HgPbS2 (space group P3m1, no. 156) / r²SCAN / calculated smallest direct gap 0.798 eV
GeO4Si (space group Cmmm, no. 65) / LDA / calculated smallest direct gap 3.390 eV
ZnCdSe2 (space group P-4m2) / CAM-B3LYP / calculated smallest direct gap 4.354 eV [measured: ZnCdSe2 (alloy, F-43m): band gap 2.1 eV (experimental value quoted from Adachi's 2009 compilation)]
Be2STe3Zn2 (space group Pmm2, no. 25) / mBJ / calculated smallest direct gap 2.378 eV
CdHgSe3Zn (space group Pmm2, no. 25), on the lattice of CdHgZnS3 / HSE06 / calculated smallest direct gap 1.363 eV
As2B7P3Sb2 (space group R3m, no. 160) / HSE06 / calculated smallest direct gap 2.115 eV
lutetium oxide fluoride (LuOF) (space group P21/c, no. 14) / DD-RSH-CAM+SOC / calculated smallest direct gap 8.618 eV
sphalerite-type cadmium(II) selenide / rMGGAC / calculated smallest direct gap 1.831 eV [measured: band gap 1.7 eV (sphalerite, 300 K, direct)]
Zr3N4 (space group R-3m), -0.8% biaxial strain in the (0001) plane / evGW0@r²SCAN / calculated smallest direct gap 1.736 eV [measured: unstrained Zr3N4 (cubic Th3P4 type, I-43d): band gap 1.6 eV (direct; spectroscopy combined with theory, soft X-ray spectroscopy)]
KLaSe2 (space group P63/mmc) / r²SCAN / calculated smallest direct gap 2.940 eV
GeLi2MgS2Se2 (space group C2, no. 5) / PBEsol / calculated smallest direct gap 2.090 eV
HfMgN2 (space group R-3m, no. 166), -1% uniaxial strain along [0001] / HSE06 / calculated smallest direct gap 3.159 eV